DFT results

Experiment gives unstrained ZrTe2 (P-3m1) a density of 6.38 g/cm³. At the r2SCAN+D3(BJ) level, rhombohedral zirconium ditelluride (R-3m) (under biaxial strain of +0.5% in the (0001) plane) shows a unit-cell parameter a of 4.006 angstrom, a unit-cell edge length c of 20.86 angstrom, a mass per unit volume of 5.954 g/cm³, a ⟨d_NN⟩ of 2.907 angstrom, a shortest center-to-vertex distance in the Zr coordination polyhedron of 2.907 angstrom and a largest Zr–ligand distance in the first coordination shell of 2.907 angstrom.
According to r2SCAN, triclinic Mn-Co-Pt-Ni compound MnCoPtNi (P-1) has a unit-cell parameter a of 3.657 angstrom, a b-axis lattice constant of 3.749 angstrom, a unit-cell edge length c of 3.759 angstrom, a mass per unit volume of 11.85 g/cm³, a ⟨d_NN⟩ of 2.617 angstrom and an average distance from Mn to its 12 nearest neighbors of 2.632 angstrom.
According to r2SCAN, orthorhombic ordered In0.5Al0.5N (Pmn21) (+1.6% [010] uniaxial strain) has a unit-cell parameter a of 3.278 angstrom, a b-axis lattice constant of 5.955 angstrom, a unit-cell edge length c of 5.255 angstrom, a mass per unit volume of 5.497 g/cm³, a ⟨d_NN⟩ of 1.953 angstrom and a shortest center-to-vertex distance in the N coordination polyhedron of 1.875 angstrom.
According to r2SCAN, GaAl3P2Bi2 (R3m) (+0.75% biaxial strain in the (0001) plane) has a unit-cell parameter a of 4.209 angstrom, a unit-cell edge length c of 41.02 angstrom, a mass per unit volume of 4.990 g/cm³, a ⟨d_NN⟩ of 2.496 angstrom, a shortest center-to-vertex distance in the Ga coordination polyhedron of 2.516 angstrom and a largest Ga–ligand distance in the first coordination shell of 2.735 angstrom.
At the r2SCAN level, orthorhombic CdCu2S2Se2Sn (Fmm2) shows a unit-cell parameter a of 8.071 angstrom, a b-axis lattice constant of 8.078 angstrom, a unit-cell edge length c of 11.20 angstrom, a mass per unit volume of 5.281 g/cm³ and a ⟨d_NN⟩ of 2.387 angstrom.
Measurements on unstrained ErFe2Si2 (ThCr2Si2 type, I4/mmm) find a = 3.889, c = 9.899 Å. According to PBEsol, tetragonal ErFe2Si2 (erbium iron silicide) (I4/mmm) (under biaxial strain of +1% in the (001) plane) has a unit-cell parameter a of 3.927 angstrom, a mass per unit volume of 7.688 g/cm³, a ⟨d_NN⟩ of 2.407 angstrom, a shortest center-to-vertex distance in the Fe coordination polyhedron of 2.248 angstrom and a largest Fe–ligand distance in the first coordination shell of 2.248 angstrom.
At the r2SCAN level, monoclinic SnWO5 (tin tungsten oxide) (Cm) shows a unit-cell parameter a of 13.38 angstrom, a b-axis lattice constant of 3.801 angstrom, a unit-cell edge length c of 3.871 angstrom, a mass per unit volume of 6.454 g/cm³, a ⟨d_NN⟩ of 1.882 angstrom and a β angle of the conventional unit cell of 90.33 degrees.
According to HSE06, orthorhombic BaMg2S2Se (Immm) has a unit-cell parameter a of 4.126 angstrom, a b-axis lattice constant of 5.263 angstrom, a unit-cell edge length c of 13.30 angstrom, a mass per unit volume of 3.782 g/cm³, a ⟨d_NN⟩ of 2.654 angstrom and an average distance from S to its 2 nearest neighbors of 2.494 angstrom.
At the HSE06 level, CsKIn2O2 (Cm) shows a unit-cell parameter a of 13.92 angstrom, a b-axis lattice constant of 3.571 angstrom, a unit-cell edge length c of 6.549 angstrom, a mass per unit volume of 4.578 g/cm³, a ⟨d_NN⟩ of 2.434 angstrom and a β angle of the conventional unit cell of 104.9 degrees.
Experiment gives TeO3 (R-3c) at ambient pressure a = 4.901, c = 13.03 Å (powder X-ray diffraction) and a density of 5.07 g/cm³. At the r2SCAN level, beta-tellurium trioxide (pressure: 6 GPa) shows a unit-cell parameter a of 4.821 angstrom, a unit-cell edge length c of 13.02 angstrom, a mass per unit volume of 6.676 g/cm³, a ⟨d_NN⟩ of 1.903 angstrom, a shortest center-to-vertex distance in the O coordination polyhedron of 1.903 angstrom and a largest O–ligand distance in the first coordination shell of 1.903 angstrom.
Experimentally, RhAl (Pm-3m) has a = 2.986 Å (CsCl type) and a density of 8.1 g/cm³ (X-ray). At the r2SCAN level, CsCl-type rhodium aluminide shows a unit-cell parameter a of 2.978 angstrom, a mass per unit volume of 8.169 g/cm³ and a ⟨d_NN⟩ of 2.579 angstrom.
At the r2SCAN level, MgPtCuIn (F-43m) shows a unit-cell parameter a of 6.380 angstrom, a mass per unit volume of 10.17 g/cm³ and a ⟨d_NN⟩ of 2.763 angstrom.
At the PBEsol level, trigonal SrIrRhO6 (strontium iridium rhodium oxide) (P312) shows a unit-cell parameter a of 5.234 angstrom, a unit-cell edge length c of 5.159 angstrom, a mass per unit volume of 6.495 g/cm³ and a ⟨d_NN⟩ of 1.996 angstrom.
Experimentally, Ba2SiS4 (orthorhombic, Pnma) has a density of 3.93 g/cm³ (X-ray density). At the r2SCAN level, Ba2SiS4 (P21/m) shows a unit-cell parameter a of 6.679 angstrom, a b-axis lattice constant of 6.777 angstrom, a unit-cell edge length c of 8.933 angstrom, a mass per unit volume of 3.740 g/cm³, a ⟨d_NN⟩ of 2.417 angstrom and a β angle of the conventional unit cell of 108.8 degrees.
At the r2SCAN level, orthorhombic Ba2CoFeMn2P4 (C222) shows a unit-cell parameter a of 5.397 angstrom, a b-axis lattice constant of 12.35 angstrom and a unit-cell edge length c of 5.397 angstrom.
At the r2SCAN level, tetragonal HfO8SiZr2 (I-42m) (pressure: 5 GPa) shows a unit-cell parameter a of 4.927 angstrom, a unit-cell edge length c of 10.34 angstrom, a mass per unit volume of 6.843 g/cm³, a ⟨d_NN⟩ of 1.876 angstrom, a shortest center-to-vertex distance in the Zr coordination polyhedron of 2.020 angstrom and a largest Zr–ligand distance in the first coordination shell of 2.020 angstrom.
According to r2SCAN, orthorhombic ordered In0.8Ga0.2As (Imm2) (-3% [100] uniaxial strain) has a unit-cell parameter a of 4.128 angstrom, a b-axis lattice constant of 21.31 angstrom, a unit-cell edge length c of 6.109 angstrom, a mass per unit volume of 5.585 g/cm³, a ⟨d_NN⟩ of 2.555 angstrom and a shortest center-to-vertex distance in the As coordination polyhedron of 2.461 angstrom.
At the HSE06 level, tetragonal MgNiO2 (magnesium nickel oxide) (I41/amd) (under biaxial strain of +2% in the (001) plane) (remark: not the ground state) shows a unit-cell parameter a of 4.279 angstrom, a unit-cell edge length c of 8.265 angstrom, a mass per unit volume of 5.049 g/cm³, a ⟨d_NN⟩ of 2.065 angstrom, a shortest center-to-vertex distance in the Ni coordination polyhedron of 2.068 angstrom and a largest Ni–ligand distance in the first coordination shell of 2.139 angstrom.
According to HSE06, tetragonal ordered BaSe0.5Te0.5 (P4/mmm) has a unit-cell parameter a of 4.847 angstrom, a unit-cell edge length c of 6.858 angstrom, a mass per unit volume of 4.959 g/cm³, a ⟨d_NN⟩ of 3.427 angstrom and an average distance from Te to its 6 nearest neighbors of 3.428 angstrom.
According to r2SCAN, tetragonal CSi3Ta8 (P422) has a unit-cell parameter a of 6.023 angstrom, a unit-cell edge length c of 5.047 angstrom, a mass per unit volume of 14.00 g/cm³ and a ⟨d_NN⟩ of 2.505 angstrom.
Experimentally, Ba2WO5 (Pnma) has a = 7.383, b = 5.714, c = 11.47 Å (single crystal, single-crystal X-ray diffraction, on the paper's own axes). According to r2SCAN, orthorhombic Ba2WO5 (barium tungsten oxide) (Pnma) has a unit-cell parameter a of 7.422 angstrom, a b-axis lattice constant of 5.736 angstrom, a unit-cell edge length c of 11.53 angstrom, a mass per unit volume of 7.285 g/cm³, a ⟨d_NN⟩ of 2.095 angstrom and a shortest center-to-vertex distance in the W coordination polyhedron of 1.834 angstrom.
According to r2SCAN, orthorhombic ordered Hf0.75Ti0.25Ir (Imm2) (under biaxial strain of -0.5% in the (100) plane) has a unit-cell parameter a of 6.071 angstrom, a b-axis lattice constant of 6.991 angstrom, a unit-cell edge length c of 6.272 angstrom, a mass per unit volume of 16.87 g/cm³, a ⟨d_NN⟩ of 2.711 angstrom and a shortest center-to-vertex distance in the Hf coordination polyhedron of 2.734 angstrom.
As measured, CaPtSi3 (I4mm) has a = 4.199, c = 9.811 Å (tetragonal, noncentrosymmetric CeRhSi3 type, 100 K, synchrotron powder XRD). According to r2SCAN, tetragonal CaPtSi3 (calcium platinum silicide) (I4mm) has a unit-cell parameter a of 4.226 angstrom, a unit-cell edge length c of 9.846 angstrom, a mass per unit volume of 6.033 g/cm³ and a ⟨d_NN⟩ of 2.544 angstrom.
According to PBEsol, monoclinic NaLiBe2Sb2 (sodium lithium beryllium antimonide) (C2/m) has a unit-cell parameter a of 7.148 angstrom, a b-axis lattice constant of 4.129 angstrom, a unit-cell edge length c of 7.887 angstrom, a mass per unit volume of 4.158 g/cm³, a ⟨d_NN⟩ of 2.628 angstrom and an average distance from Li to its 6 nearest neighbors of 2.607 angstrom.